DFT results

We ran GGA-PBEsol on LiNbO2S (Cc) (+1.5% biaxial strain in the (001) plane) and found that its lattice constant a is 9.667 Å, its lattice constant b is 5.734 Å, its lattice constant c is 6.096 Å, its density is 4.059 g/cm³, its mean distance to the nearest neighbour is 2.013 Å and its shortest distance from Nb to its first shell of neighbours is 1.845 Å.

Measurements on unstrained LaSbTe (P4/nmm) find a = 4.399, c = 9.566 Å (single crystal, 273 K, single-crystal X-ray diffraction). When tetragonal LaSbTe (P4/nmm) (biaxially strained by +1.6% in the (110) plane) is calculated with GGA-PBE, the lattice constant a is 4.447 Å, the lattice constant c is 9.796 Å, the density is 6.659 g/cm³, the mean distance to the nearest neighbour is 3.201 Å, the shortest distance from Te to its first shell of neighbours is 3.247 Å and the longest distance from Te to its first shell of neighbours is 3.440 Å.

When SrPb (Cmcm) is measured, a = 5.018, b = 12.23, c = 4.648 Å (diffraction, on the paper's own axes). We ran GGA-PBEsol on SrPb (Cmcm) (+1% uniaxial strain along [100]) and found that its lattice constant a is 5.089 Å, its lattice constant b is 12.17 Å, its lattice constant c is 4.599 Å, its density is 6.878 g/cm³, its mean distance to the nearest neighbour is 3.257 Å and its shortest distance from Sr to its first shell of neighbours is 3.426 Å.

We ran GGA-PBE on cubic SnTiSr2O6 (Fm-3m) and found that its lattice constant a is 8.054 Å, its density is 5.566 g/cm³, its mean distance to the nearest neighbour is 2.151 Å, its shortest distance from O to its first shell of neighbours is 1.965 Å and its longest distance from O to its first shell of neighbours is 2.062 Å.

When monoclinic Al2Zn3Ge3N8 (Pm) is calculated with GGA-PBEsol, the lattice constant a is 5.570 Å, the lattice constant b is 3.164 Å, the lattice constant c is 10.42 Å, the density is 5.248 g/cm³, the mean distance to the nearest neighbour is 1.854 Å and the β of the conventional cell is 90.22 °.

We ran GGA-PBEsol on wurtzite Si0.5Ge0.5 and found that its lattice constant a is 3.913 Å, its lattice constant c is 6.462 Å, its density is 3.903 g/cm³, its mean distance to the nearest neighbour is 2.401 Å, its shortest distance from Ge to its first shell of neighbours is 2.401 Å and its longest distance from Ge to its first shell of neighbours is 2.418 Å.

When tetragonal Ni3Pd (P4/mmm) (uniaxial [110] strain of -1.2%) is calculated with GGA-PBE, the lattice constant a is 2.606 Å, the lattice constant c is 14.22 Å, the density is 9.712 g/cm³, the mean distance to the nearest neighbour is 2.516 Å, the shortest distance from Ni to its first shell of neighbours is 2.459 Å and the longest distance from Ni to its first shell of neighbours is 2.663 Å.

We ran r²SCAN on monoclinic ordered Si1.5Ge0.5C (Cc) (biaxially strained by -2.4% in the (001) plane) and found that its lattice constant a is 5.670 Å, its lattice constant b is 9.843 Å, its lattice constant c is 5.753 Å, its density is 3.939 g/cm³, its mean distance to the nearest neighbour is 1.950 Å and its shortest distance from Si to its first shell of neighbours is 1.876 Å.